Computed values

When the (100) surface of Y2AlSi2 [Immm] (8.1 Å film) is calculated with LDA, the work function Φ is 3.88 eV. We ran LDA on the (0001) t-tellurium surface (15.9-Å-thick slab) and found that its work function Φ is 4.64 eV. Measurements on Te (P3121) find a work function of 4.95 eV. When the (001) α-strontium disilicide surface (6.6-Å-thick slab) is calculated with r2SCAN, the work function Φ is 3.40 eV. When a (001) thin film of PtNi2 (~12 Å slab cut parallel to the {110} planes of the cubic parent structure) is calculated with LDA, the work function Φ is 4.97 eV.